{"formula": "trigonal Ba₂H₃I", "sg": "P3̄m1", "case": "(112̄0) face, film 4.4 angstroms in thickness", "xc": "WC", "EA [eV]": 1.5}
{"formula": "monoclinic Sc₅AsTe₅", "sg": "C2/m", "case": "(100) face, film 18.1 angstroms in thickness", "xc": "PET-OMat-S (machine-learned potential)", "γ_surf [J m⁻²]": 0.8}
{"formula": "PtPd12Bi3", "sg": "P4/mmm", "case": "neutral Pd vacancy (site 1 of 5), 32-atom cell, from the pure elements", "xc": "r2SCAN+SOC", "remark": "doubtful: it includes the strain energy of another functional's geometry", "formation enthalpy [eV]": 1.5}
{"formula": "orthorhombic La₃Pt₄Ga₄", "sg": "Immm", "xc": "r2SCAN", "enthalpy of formation [eV per atom]": -1.1}
{"formula": "Ba3SrPt4Te4", "sg": "C2/m", "xc": "PET-MAD-S 1.6+D3(BJ) (machine-learned potential)", "V/N [Å³ per atom]": 28}
{"formula": "monoclinic Ti₃NiGe₂Si₂", "sg": "Pm", "case": "Ag at the Ni position (AgNi), 1 out of 4", "xc": "optB88-vdW", "D(E) averaged from about 0.4 eV below to about 0.4 eV above E_F [states/eV per atom]": 0.586}
{"formula": "sillimanite (Al₂SiO₅)", "sg": "Pnma", "case": "Ge at the Al position (GeAl) (6-fold site), 1 out of 8", "xc": "PBEsol", "remark": "doubtful", "net spin magnetic moment per cell [μB]": 0.500, "largest on-site spin moment [μB]": 0.140}
{"formula": "tetragonal Sr₆MgAg", "sg": "I4/mmm", "case": "(100) face, film 14.3 angstroms in thickness", "xc": "BLYP", "vacuum work function [eV]": 1.0}
{"formula": "Ca2Pd4InSn", "sg": "P-3m1", "case": "(10-10) surface, 11.8 Å film", "xc": "PBEsol", "D(E) averaged from about 0.2 eV below to about 0.2 eV above E_F [states/eV per atom]": 0.503}
{"formula": "hexagonal ZrTa₂", "sg": "P6₃/mmc", "case": "W at the Ta position (WTa) (6-fold site), 1 out of 24", "xc": "PET-MAD-S 1.6 (machine-learned potential)", "substitution energy E_sub [eV]": -0.1}
{"formula": "cubic ZrAgZn₂", "sg": "Fm3̄m", "case": "(110) face, film 9.0 angstroms in thickness", "xc": "r2SCAN+SOC", "γ_surf [J m⁻²]": 1.4}
{"formula": "hexagonal LaYO₃ (lanthanum yttrium oxide)", "sg": "P6̄m2", "case": "As at the O position (AsO), 1 out of 18", "xc": "SevenNet-l3i5 (machine-learned potential)", "substitution energy E_sub [eV]": 6.1}
{"formula": "orthorhombic HgSe (mercury selenide)", "sg": "Pmn2₁", "case": "(100) face, film 3.9 angstroms in thickness", "xc": "r2SCAN", "EA [eV]": 4.1}
{"formula": "tetragonal Ag₃CuAl₃", "sg": "I4mm", "case": "(110) face, film 8.4 angstroms in thickness", "xc": "HSE06", "D(E) averaged from about 0.2 eV below to about 0.2 eV above E_F [states/eV per atom]": 0.238}
{"formula": "tetragonal CsRbK₂Ca₄Sb₄", "sg": "I4mm", "xc": "HSE06", "V/N [Å³ per atom]": 41}
{"formula": "cubic NaSr₄B₃N₆", "sg": "Im3̄m", "xc": "r2SCAN", "unit-cell edge length a [Å]": 7.536, "experimental value": "a = 7.568 Å (diffraction)"}
{"formula": "FeSi", "sg": "Pm-3m", "xc": "AM05", "D(E) averaged from about 0.4 eV below to about 0.4 eV above E_F [states/eV per atom]": 0.501}
{"formula": "monoclinic CaY₂Se₄", "sg": "P2/m", "case": "Te at the Se position (TeSe) (5-fold site), 1 out of 16", "xc": "DD-RSH-CAM", "theoretical widest band gap in the vicinity of the Fermi level [eV]": 2.373, "theoretical electronic gap between occupied and empty levels [eV]": 2.373}
{"formula": "MnPt3O8", "case": "neutral O vacancy (next to 1 Mn and 2 Pt) in a sheet, 36-atom cell", "xc": "r2SCAN+rVV10", "remark": "not the ground state", "net spin magnetic moment per cell [μB]": 9, "largest on-site spin moment [μB]": 2.869}
{"formula": "Cr2Pd2C", "sg": "R-3m", "case": "(10-11) surface, 7.2 Å film", "xc": "HSEsol", "D(E) averaged from about 0.2 eV below to about 0.2 eV above E_F [states/eV per atom]": 0.365, "spin polarization P close to the Fermi level [%]": 31.52, "largest on-site spin moment [μB]": 2.936}
{"formula": "L12 TiIr₃", "case": "(311) face, film 3.5 angstroms in thickness", "xc": "PET-MAD-S 1.6 (machine-learned potential)", "γ_surf [J m⁻²]": 3.2}
{"formula": "DyAu2Al2", "sg": "P4/nmm", "case": "(100) surface, 4.3 Å film", "xc": "PBEsol", "γ_surf [J m⁻²]": 1.2}
{"formula": "hexagonal MgTi₅", "sg": "P6̄m2", "case": "(112̄0) face, film 4.4 angstroms in thickness", "xc": "HSE06", "D(E) averaged from about 0.2 eV below to about 0.2 eV above E_F [states/eV per atom]": 0.620}
{"formula": "LiTlCl4", "sg": "C2/m", "case": "sheet, 1 layer", "xc": "LDA", "remark": "doubtful", "hole effective mass m_h* harmonically averaged over directions [m_e]": 3.496}
{"formula": "monoclinic BiSb₃S₂Se₂Te₂", "sg": "Pm", "xc": "HSE06+D3", "V/N [Å³ per atom]": 29}
{"formula": "triclinic In₂SiS₃", "sg": "P1̄", "xc": "MS0", "theoretical VBM–CBM gap [eV]": 1.7}
{"formula": "trigonal Hf₃IrAl₃Si₂", "sg": "P31m", "case": "Sb at the Si position (SbSi), 1 out of 6", "xc": "HSE06", "D(E) averaged from about 0.4 eV below to about 0.4 eV above E_F [states/eV per atom]": 0.502}
{"formula": "cubic Fe₅Al₃", "sg": "Im3̄m", "case": "Pb at the Al position (PbAl), 1 out of 12", "xc": "PBEsol", "unit-cell edge length a [Å]": 5.682, "average distance from the dopant site to its 8 nearest neighbors [Å]": 2.529, "relative change in mean atomic volume [%]": 2.722}
{"formula": "C14 TiCr₂", "xc": "HSE12s", "D(E) averaged from about 0.4 eV below to about 0.4 eV above E_F [states/eV per atom]": 0.468}
{"formula": "hexagonal Ti₃Sn", "case": "Ir at the Sn position (IrSn), 1 out of 6", "xc": "PET-MAD-S 1.6 (machine-learned potential)", "substitution energy E_sub [eV]": 0.2}
{"formula": "V5Sb4", "sg": "I4/m", "case": "W substituting for V (12-fold site), 1 in 15", "xc": "HSE06", "remark": "doubtful: it includes the strain energy of another functional's geometry", "substitution energy E_sub [eV]": 0.3}
{"formula": "Mg2Zn2STe3", "sg": "Pm", "xc": "r2SCAN", "theoretical widest band gap in the vicinity of the Fermi level [eV]": 2.020, "theoretical electronic gap between occupied and empty levels [eV]": 2.020}